DFT results

According to PBEsol+D3, KMg4As3 (space group R-3m) has a volume of 24 Å3/atom.
According to r²SCAN, CsLiCdSe2 (space group I-4m2) (remark: doubtful: two programs disagree under PBEsol) has a maximum zone-centre vibrational frequency of the computational cell of 328.6 cm^-1.
According to r²SCAN, In2GaAl2N5 (space group R3m) has a density ρ of 5.574 g/cm³, a mean distance to the closest neighbouring atom of 1.946 angstrom, a lattice parameter along the a axis of 3.277 angstrom, a lattice parameter c of 40.69 angstrom and an avg. NN distance at the N site (4 neighbors) of 2.020 angstrom.
At the OFR2 level, ZrCuAl2 (space group P4/mmm) shows a volume of 16 Å3/atom.
At the r²SCAN level, CaAu2In2 (space group I4/mmm) shows a ρ_0 × λ (∥ c) of 12.04 10⁻¹⁶ Ω m².
At the r2SCAN+rVV10 level, Hf2TiS3Se3 (space group R3) shows a lowest zone-centre optic mode frequency (negative when imaginary) of 59.38 cm^-1.
According to MACE-MPA-0 (machine-learned potential), Ba3SiSeS3O (space group R3m) has an incompressibility of 40 GPa.
At the rSCAN level, rock-salt NbC (space group Fm-3m) (+3.6% shear strain between [110] and [001]) shows a theoretical energy gap of 0.0 eV. Measurements on unstrained NbC (Fm-3m) find a band gap of 0 eV (a metal, no gap).
At the PET-OMAD-S (machine-learned potential) level, BaVBiO6 (space group P312) (remark: without LO-TO splitting) shows a top zone-centre optical mode of 649 cm^-1.
At the LDA level, Hg3GeO4 (space group P1) (remark: doubtful) shows a m_h* (harmonic average over directions) of 1.058 m_e.
At the r²SCAN level, TaCrIr10 (space group C2/m) shows a density of states N(E) averaged over approximately E_F ± 0.4 eV of 0.731 states/eV per atom, a near-E_F spin polarization of 13.65 % and a largest on-site spin moment of 2.429 Bohr magnetons.
According to N12, D019 Ni3In has a density of states N(E) averaged over approximately E_F ± 0.2 eV of 1.240 states/eV per atom, a near-E_F spin polarization of -25.02 % and a largest on-site spin moment of 0.112 Bohr magnetons.
According to r²SCAN, LiTa2NbO8 (space group Cm) (remark: doubtful) has an average electron effective mass of 2.88 m_e.
According to GGA-PBEsol, Pb6S2SeTe3 (space group C2/m) (remark: without LO-TO splitting) has a top zone-centre optical mode of 159 cm^-1.
At the r2SCAN+D3(BJ) level, HfSn2S6 (space group R-3) (at 1.5 gigapascals) shows a lattice parameter along the a axis of 6.306 angstrom, a lattice parameter c of 17.30 angstrom, a density ρ of 5.088 g/cm³, a mean distance to the closest neighbouring atom of 2.556 angstrom, a min. S–1NN distance of 2.556 angstrom and a distance from S to its farthest first-shell neighbor of 2.560 angstrom.
According to GGA-PBEsol, Ga4SnBi2Se (space group I-42m) has a lowest zone-centre optic mode frequency (negative when imaginary) of 36.94 cm^-1.
According to LDA, MnNbPt2 (space group P4/mmm) has a formation energy per atom of -0.5 eV per atom.
At the r²SCAN level, YBS3 (space group C2/m) (+0.75% biaxial strain in the (001) plane) shows a volume of 18 Å3/atom.
At the PET-MAD-S 1.6 (machine-learned potential) level, Mg3CdTe2S2 (space group Cmm2) shows a formation energy per atom of -1.2 eV per atom.
According to MACE-MPA-0 (machine-learned potential), Zn2AlBiO6 (space group R3) (remark: without LO-TO splitting) has a top zone-centre optical mode of 566 cm^-1.
At the GGA-PBEsol level, Sm3CoSn (space group Pm-3m) (at the lattice parameters of La3CoSn) (remark: doubtful) shows a magnetic moment per atom of 3.4 μ_B/atom.
According to AM05, Na2TlPO4 (space group I-42m) has a lowest zone-centre optic mode frequency (negative when imaginary) of 40.06 cm^-1.
According to MACE-MPA-0 (machine-learned potential), Mg4SnSb (space group P4/mmm) has a formation energy per atom of -0.2 eV per atom.
According to r2SCAN+D4, alpha-Li2O (remark: without LO-TO splitting) has a top zone-centre optical mode of 551 cm^-1. In experiments on Li2O (Fm-3m), the highest zone-centre phonon is 520 cm⁻¹ (antifluorite, powder, Raman spectroscopy).
At the RPA@r2SCAN level, BSbO4 (space group F-43m) shows a formation energy per atom of -1.5 eV per atom.
At the MACE-MPA-0+D3(BJ) (machine-learned potential) level, Sn2O3 (space group C2/m) (+1% (001) biaxial strain) shows a lowest zone-centre optic mode frequency (negative when imaginary) of 63.55 cm^-1.
According to r²SCAN, RbAuS (space group P-6m2) has a volume of 27 Å3/atom. In the lab, RbAuS (Cmcm) shows a volume of 29.63 Å³/atom (diffraction).
At the vdW-DF2 level, Ti2Ge (space group I4/mmm) shows a volume of 17 Å3/atom.
At the mBEEF level, MoBr3 (space group R-3c) (remark: not the ground state) shows a volume of 28 Å3/atom. When MoBr3 (Pmmn) is measured, the volume is 28.53 Å³/atom (diffraction).
According to SevenNet-0 (machine-learned potential), ZnMoN2 (space group P6_3/mmc) (+0.5% (0001) biaxial strain) has a volume of 10 Å3/atom.
At the HSE level, Cu3PS4 (space group P-43m) shows a theoretical minimum vertical band gap of 1.503 eV, a G_H of 31.72 GPa, an E_VRH of 83.61 GPa, a C11 of 104.9 GPa, a C12 of 62.37 GPa and a C44 of 41.46 GPa.
According to SevenNet-l3i5 (machine-learned potential), LuAuO2 (space group P6_3/mmc) has a G_H of 28.35 GPa, an E_VRH of 78.89 GPa, a C11 of 164.9 GPa, a C12 of 71.27 GPa, a C13 of 100.2 GPa and a C33 of 262.6 GPa.